compound & symmetry & case & method & remark & theoretical energy gap [eV] & experiment \\
\hline
CaAl$_{3}$Au$_{4}$ & P4/mmm & - & HISS+SOC & - & 0.00 & - \\
cubic Ba$_{2}$BiTaO$_{6}$ & Fm-3m & - & optB88-vdW & - & 2.69 & Ba2BiTaO6 (R-3): band gap 3.2 eV (film, 40 nm, optical absorption) \\
CoRh$_{4}$Al$_{5}$ & P4/m & - & DFT (LDA) & - & 0.00 & - \\
NaLaO$_{2}$ & R3m & - & TASK & - & 5.66 & - \\
NaLiNb$_{2}$O$_{4}$ & P-6m2 & superlattice with 2/2 periodicity & PBEsol0 & doubtful: differences from other cells or methods may come from unequal k-meshes, smearings or other settings & 3.08 & - \\
TiPt$_{2}$S$_{3}$Se$_{3}$ & P3m1 & (0001)-plane biaxial strain: -1.5% & rev-vdW-DF2 & - & 0.00 & - \\
VMnGa & I4mm & same cell size and shape as VMnAl & hybrid DFT (HSE06) & - & 0.00 & - \\
In$_{2}$GeI$_{4}$ & C2/m & - & hybrid DFT (HSE06) & - & 1.28 & - \\
Ga$_{4}$NP$_{2}$Sb & P3m1 & +2% [1-100] uniaxial strain & hybrid DFT (HSE06) & - & 0.00 & - \\
NaAgF$_{6}$ & R-3 & +2% [1-100] uniaxial strain & r²SCAN+rVV10 & - & 1.96 & - \\
Ba$_{2}$Bi$_{2}$O$_{5}$ & P2$_{1}$/c & - & hybrid DFT (HSE06) & - & 3.10 & - \\
LaGaOSe$_{2}$ & Pbcm & - & BEEF-vdW & - & 1.50 & - \\
Ca$_{2}$Rh$_{3}$As & R-3m & - & PBEsol+DMFT & - & 0.00 & - \\
Ba$_{2}$TaSnO$_{6}$ & P4/mmm & +0.75% [110] uniaxial strain & r²SCAN+SOC & - & 0.00 & - \\
CuGaZn & P4/nmm & on the lattice of CuGaAl & hybrid DFT (HSE06) & - & 0.00 & - \\
chalcostibite CuSbS$_{2}$ & Pnma & (001)-plane biaxial strain: -1.5%, cell clamped out of plane & hybrid DFT (HSE06) & - & 1.66 & CuSbS2 (Pnma): band gap 1.5 eV (direct, p-type) \\